When the (110) surface of Mg2AuAg (Fm-3m) (13.9 Å film) is calculated with TM, the work function is 4.12 eV.
When La$_{2}$Cu$_{2}$SO$_{3}$ (R$\bar{3}$m) is calculated with PBEsol0, the calculated band gap is 4.12 eV.
When a neutral Au-on-Rh antisite (11-fold site) in Ti3Rh4Au (R-3m) (32-atom cell) is calculated with HSE06, the density of states within about 0.4 eV of the Fermi level is 0.515 states/eV per atom.
We ran PBEsol on Fe2PdMn2Co4 (C2/m) (remark: doubtful) and found that its density is 9.533 g/cm³, its mean distance to the nearest neighbour is 2.403 Å, its lattice constant a is 7.845 Å, its lattice constant b is 3.529 Å, its lattice constant c is 7.464 Å and its β of the conventional cell is 108.2 °.
When $\mathrm{Sb_{In}}$ (q = 0) in ordered In$_{0.25}$Al$_{0.75}$As$_{0.5}$Sb$_{0.5}$ (Cmm2) (32-atom cell, from the pure elements) is calculated with LDA (remark: doubtful: it includes the strain energy of another functional's geometry), the formation energy is 1.43 eV.
When the (001) facet of Ti$_{3}$Ga$_{2}$N (P4$_{1}$32) (5.1 Å film) is calculated with PBEsol, the surface energy is 2.29 J/m2.
When a neutral Sr vacancy in SrPbCdO2Cl2 (Cm) (28-atom cell) is calculated with HISS, the calculated widest gap near the Fermi level is 3.036 eV, the calculated gap between filled and empty levels is 0.783 eV, the net spin moment of the cell is 2 μB and the largest spin moment on one atom is 0.373 μB.
We ran r2SCAN on the (110) surface of MnRhTe (F-43m) (8.6 Å film) and found that its calculated band gap is 0.00 eV.
We ran HISS on PrMnSi (P4/nmm) and found that its density of states within about 0.2 eV of the Fermi level is 0.481 states/eV per atom, its spin polarisation near the Fermi level is -20.28 % and its largest spin moment on one atom is 3.692 μB. In experiments on PrMnSi (Pmmn), the ordered moment is 2.86 μB (for Mn, 2 K, neutron powder diffraction).
When a 2D sheet of Ga$_{6}$Te$_{3}$SeS$_{2}$ (Cm) (2 layers) is calculated with r²SCAN+rVV10+SOC (remark: doubtful), the electron affinity is 3.53 eV.
When the (001) facet of InTaO$_{4}$ (C2/m) (19.9 Å film) is calculated with HSEsol, the ionization energy is 9.35 eV.
We ran r²SCAN+rVV10 on the (010) facet of WCo$_{5}$Pt$_{6}$ (Cmmm) (11.3 Å film) and found that its work function is 4.91 eV.
When ordered Mg$_{0.25}$Cd$_{0.5}$Hg$_{0.25}$Te (I$\bar{4}$) is calculated with LDA (remark: doubtful: it includes the strain energy of another functional's geometry), the formation energy is -0.42 eV/atom.
When Au$_{5}$Ag$_{4}$Ge (P4/mmm) is calculated with SevenNet-l3i5 (machine-learned potential) (remark: without LO-TO splitting), the highest zone-center phonon frequency is 148 cm-1.
When a 2D sheet of KC$_{2}$N$_{5}$H$_{4}$O$_{6}$ (P1) (2 layers) is calculated with r²SCAN+D3(BJ) (remark: doubtful), the ionization energy is 5.59 eV.
We ran r2SCAN on Ba$_{4}$SrPbCa$_{2}$Se$_{6}$S$_{2}$ (P1) (remark: doubtful) and found that its hole mass (harmonic mean over directions) is 0.750 m_e.